Formula  Symmetry  System  Theory  Remark  Result  observed
FeCo4Cu3  Pmmm  +1% biaxial strain in the (100) plane  DFT-PBEsol  -  distance from Fe to its farthest first-shell neighbor 2.509 angstrom; out-of-plane strain normal to (100) -1.360 %  -
In₂ZnAg  No. 166  -  DFT-PBEsol  -  V/N 20 Å3/atom  -
SnBi₄Te₄  No. 12  -  DFT-r2SCAN  -  ρ 7.577 g/cm3; mean nearest-neighbor separation 3.044 angstrom; length of lattice vector a 14.98 angstrom; unit-cell parameter b 4.460 angstrom; lattice constant c 11.06 angstrom; conventional unit cell angle β 119.7 deg  SnBi4Te4 (trigonal): density = 8.055 g/cm³ (calculated from X-ray lattice parameters)
Ni₃Sb  No. 194  under 15 GPa pressure  DFT-PBEsol  -  calculated bandgap energy 0.0 eV  -
Sn₇Ge₅  No. 8  -  DFT-PBEsol  -  average DOS within approximately ±0.4 eV of the Fermi level 0.425 states/eV per atom  -
W3Sn  Pm-3n  -  DFT (LDA)  -  formation energy per atom 0.3 eV/atom  -
ZnCa₂Te₃  No. 71  -  DFT-HSE06  -  me* 0.86 mₑ  -
hexagonal CaH₂  -  unrelaxed symmetry: Cmcm  PBEsol+D3  -  calculated bandgap energy 0.5 eV  -
chalcopyrite SnZnSb₂  -  [100] axis strained uniaxially by +3%  DFT-PBEsol  -  elastic strain energy 3.773 meV per atom; longitudinal stress in uniaxial tension (+) or compression (−) 1.375 GPa  -
SnTi₂SiO₈  No. 44  -  DFT-PBEsol  -  me* 1.38 mₑ  -
Pd₈Mo  No. 139  -  vdW-DF-cx  doubtful: the average over energy may be far from the value at the Fermi level itself, and can even change the other way  average DOS within approximately ±0.2 eV of the Fermi level 0.907 states/eV per atom  -
WTiNa₂N₄  No. 82  -  DFT-HSE06  -  elastic constant C33 99.66 GPa; elastic constant C44 49.94 GPa; Voigt-Reuss-Hill Poisson ratio ν_VRH 0.272; longitudinal sound velocity vl (polycrystalline) 5.191 km/s; isotropic aggregate VS 2.904 km/s; ΘD (elastic) 392.4 K  -
β-MoGe₂  No. 139  [100] axis strained uniaxially by -1.5%  DFT-r2SCAN  -  lattice constant c 8.214 angstrom; ρ 8.947 g/cm3; mean nearest-neighbor separation 2.667 angstrom; shortest Mo–X distance (X in the first shell) 2.686 angstrom; distance from Mo to its farthest first-shell neighbor 2.779 angstrom; average lateral strain 0.334 %  unstrained MoGe2 (β, I4/mmm): a = 3.313, c = 8.195 Å (X-ray diffraction); unstrained MoGe2 (β, MoSi2 type, I4/mmm): density = 8.91 g/cm³ (X-ray)
La2YMn4Sn4  Immm  -  PBEsol+DMFT  not the ground state  largest long-lived d-shell local moment in the paramagnetic state 3.696 μB; largest instantaneous d-shell magnetic moment 3.802 μB  -
AlGa₂N₂Sb  No. 44  at the lattice parameters of Ga₂AlN₂As  DFT-PBEsol  -  average DOS within approximately ±0.2 eV of the Fermi level 0.280 states/eV per atom  -
MnCo3  P4/mmm  -  DFT-PBEsol  -  average DOS within approximately ±0.2 eV of the Fermi level 1.403 states/eV per atom; electron spin polarization in an energy window around EF -31.52 %; largest on-site spin moment 2.746 μB  Co0.75Mn0.25 (alloy, Fm-3m): ordered moment = 0.6 μB (for Co, average moment)